{"compound": "intermetallic AlSc4Zr", "space_group": "#123", "method": "DFT-PBEsol", "bulk elastic modulus [GPa]": 69}
{"compound": "intermetallic Ti2PdAl3", "space_group": "#166", "system": "constrained to the Zr2PdAl3 lattice", "method": "DFT-HSE06", "average DOS within approximately ±0.2 eV of the Fermi level [states/eV per atom]": 0.338, "spin polarization near the Fermi level [%]": -26.42, "highest spin moment of any atom [Bohr magnetons]": 1.222}
{"compound": "C1 Ge5 Sn2", "space_group": "#35", "system": "under biaxial strain of -0.8% in the (100) plane", "method": "GFN1-xTB (tight binding)", "lowest Γ-point phonon frequency excluding acoustic modes (imaginary reported as negative) [cm^-1]": 10.65}
{"compound": "β-Ga2O3", "space_group": "#12", "system": "under biaxial strain of +1.2% in the (100) plane", "method": "DFT-PBEsol", "remark": "without LO-TO splitting", "highest Γ-point phonon frequency [cm^-1]": 722, "measured": "unstrained Ga2O3 (monoclinic beta, C2/m): highest zone-centre phonon 766.9 cm⁻¹ (single crystal, 293 K, polarized micro-Raman)"}
{"compound": "Al5PAs4", "space_group": "R3m", "system": "on the lattice of Ga5PAs4", "method": "HISS", "calculated direct gap Eg,dir [eV]": 3.351}
{"compound": "HfZrGe2O8", "space_group": "I-4m2", "system": "+0.8% biaxial strain in the (100) plane", "method": "DFT-r2SCAN", "cell volume per atom [Å³/atom]": 11.8}
{"compound": "Bi4 O4 Se3", "space_group": "#38", "method": "optB86b-vdW", "remark": "doubtful: it includes the strain energy of another functional's geometry", "formation energy per atom [eV/atom]": -1.00}
{"compound": "magnesium mercury zinc sulfide Mg2HgZn3S6", "space_group": "#156", "method": "DFT (LDA)", "formation energy per atom [eV/atom]": -0.98}
{"compound": "α-Zr2N2S", "system": "-2.4% uniaxial deformation along [0001]", "method": "DFT-PBEsol", "cell volume per atom [Å³/atom]": 14.1, "measured": "unstrained Zr2N2S (P-3m1): volume 14.43 Å³/atom (diffraction)"}
{"compound": "calcium zirconium hafnium oxide CaZrHf2O7", "space_group": "#5", "system": "under biaxial strain of -1% in the (001) plane", "method": "DFT-r2SCAN", "cell volume per atom [Å³/atom]": 15.2}
{"compound": "gallium aluminum phosphide Ga2AlP3", "space_group": "#156", "system": "constrained to the Ga2AlAs3 lattice", "method": "DSH", "calculated direct gap Eg,dir [eV]": 2.055}
{"compound": "intermetallic Mg5Li", "space_group": "#189", "system": "constrained to the Mg5Zn lattice", "method": "DFT-PBEsol", "phonon-limited in-plane resistivity ρab at room temperature [μΩ cm]": 5.882, "phonon-limited resistivity along the c axis at room temperature [μΩ cm]": 4.851, "λep": 0.207, "conduction-electron mean free path at room temperature [nm]": 24.46}
{"compound": "ordered Mo0.25W0.75", "space_group": "#71", "system": "under biaxial strain of +2% in the (010) plane", "method": "optB88-vdW", "remark": "without LO-TO splitting", "highest Γ-point phonon frequency [cm^-1]": 231}
{"compound": "ordered BeCd0.5Zn0.5TeSe", "space_group": "#25", "method": "DFT-r2SCAN", "hole effective mass mh* harmonically averaged over directions [m_e]": 0.290}
{"compound": "ordered Sn0.5Ge0.5O2", "space_group": "#65", "method": "rSCAN", "cell volume per atom [Å³/atom]": 10.7}
{"compound": "Al5AsSb4", "space_group": "R3m", "system": "at 1.5 GPa", "method": "HSEsol", "lowest Γ-point phonon frequency excluding acoustic modes (imaginary reported as negative) [cm^-1]": 39.91}